| crystal | symmetry | method | volume [Å³/atom] | observed |
|---|---|---|---|---|
| monoclinic Ga2Au3Rb2 | P2_1/c, #14 | r2SCAN | 29.2 | - |
| CsNdTe2 | R-3m | r2SCAN+rVV10 | 41.1 | volume 40.78 Å³/atom (diffraction) |